Formula, Space group, Theory, Result, experiment
CuS, No. 227, PBE, net moment 0.00 μB per atom, -
TlYTe2, R-3m, r²SCAN+rVV10, volume 34.1 Å³ per atom, -
KLiMn2P2, P4/nmm, r2SCAN, density 3.09 g/cm³; energy above competing phases 4 meV/atom; cohesive energy 3.34 eV/atom, -
Y4SbO4Br, No. 65, r²SCAN+rVV10, energy of formation -3.22 eV per atom, -
Ba2MnPoO6, Fm-3m, r²SCAN+U, volume 14.2 Å³ per atom, -
Be3Ga2B2S9, No. 1, r2SCAN, density 2.99 g/cm³; energy above competing phases 36 meV/atom; cohesive energy 4.34 eV/atom, -
LiRuO3, P6322, r2SCAN, density 5.76 g/cm³; cohesive energy 4.72 eV/atom; states at Fermi level 0.06 per eV per atom, -
LiAlO2, No. 66, r2SCAN, volume 7.8 Å³ per atom, LiAlO2 (P41212): volume 10.52 Å³/atom (diffraction)
KAlICl3, No. 14, r2SCAN, energy of formation -1.80 eV per atom, -
Pt4Se3Cl2, No. 164, HSE06, calculated band gap 0.00 eV, -
K2PdC2, No. 164, DD-RSH-CAM with spin-orbit coupling, calculated excess of the least direct gap over the band gap by DD-RSH-CAM 0.05 eV, -
Ca2LaO2(AsO4), No. 36, r2SCAN, energy of formation -2.88 eV per atom, -